K$_2$CuCl$_3$ (potassium trichlorocuprate(I)) (I4/mmm) / SCAN / volume per atom 25.8 Å³/atom
Co$_5$Ge (cobalt germanide) (P-3m1), at p = 2.5 GPa / r²SCAN / volume per atom 11.2 Å³/atom
VRuCoPt intermetallic (Pmmm) / PET-OMat-S (machine-learned potential) / volume per atom 13.1 Å³/atom
ordered InSe$_{0.5}$S$_{0.5}$ (P-3m1) / r2SCAN+D3(BJ) / volume per atom 28.0 Å³/atom
AgCuHgPbS$_4$ (I-4) / PBEsol / volume per atom 23.2 Å³/atom
Tl$_2$AgSb (thallium silver antimonide) (Amm2), at p = 2 GPa / SevenNet-l3i5 (machine-learned potential) / volume per atom 28.3 Å³/atom
BaYCu$_2$Pb$_2$ intermetallic (P-3m1) / MS-B86bl / volume per atom 26.6 Å³/atom
ordered GeS$_{0.25}$Te$_{0.75}$ (R3m) / SevenNet-0 (machine-learned potential) / volume per atom 27.8 Å³/atom
K$_2$LiYb$_3$S$_6$ (potassium lithium ytterbium sulfide) (C2/m) / HSE06 / volume per atom 24.5 Å³/atom
Sr$_2$PdAuIn$_4$ intermetallic (Amm2) / HISS / volume per atom 25.1 Å³/atom
ZrRhPdPt intermetallic (Pmmm) / TPSS / volume per atom 15.8 Å³/atom
Co$_6$PtNi intermetallic (C2/m), uniaxial strain ∥ [100]: +2.4% / EAM (force field) / volume per atom 11.5 Å³/atom
LaSb (lanthanum monoantimonide) (P6$_3$/mmc) / PBEsol / volume per atom 41.7 Å³/atom [measured: LaSb (Fm-3m): volume = 33.93 Å³/atom (diffraction)]
SrPdCl6 (R-3m) / r²SCAN / volume per atom 27.0 Å³/atom
ScSn$_2$N$_3$ (scandium tin nitride) (P-3m1) / PET-OMAD-S (machine-learned potential) / volume per atom 13.0 Å³/atom
stannite copper cadmium germanium selenide (I-42m) / PET-OMat-S+D3(BJ) (machine-learned potential) / volume per atom 22.9 Å³/atom
Fe2Pd3Ni3 (Pm), +0.75% biaxial strain in the (001) plane / PBEsol / volume per atom 12.4 Å³/atom
Co$_4$AgTi$_5$ intermetallic (P4/mmm) / r²SCAN (remark: doubtful) / volume per atom 14.1 Å³/atom
ordered Sn$_{0.2}$Ge$_{0.8}$Se (C2/m), uniaxial strain ∥ [100]: +0.5% / GAM / volume per atom 26.8 Å³/atom
SrPdO$_3$ (strontium palladium oxide) (P6$_3$/mmc) / HSE06 / volume per atom 13.5 Å³/atom
Ni$_6$IrPt intermetallic (P4/mmm) / SevenNet-l3i5 (machine-learned potential) / volume per atom 11.9 Å³/atom
Y$_2$Hf$_2$Co$_3$ intermetallic (R-3m) / SevenNet-0 (machine-learned potential) (remark: doubtful: it relaxed to a cell whose proportions differ from the given one's by over 8%) / volume per atom 20.4 Å³/atom
Co$_7$AgCuSn$_3$ intermetallic (Imm2) / PBEsol / volume per atom 13.2 Å³/atom
Mg$_2$AuAlTe$_4$ (magnesium gold aluminum telluride) (I-42m) / MACE-MPA-0 (machine-learned potential) / volume per atom 32.7 Å³/atom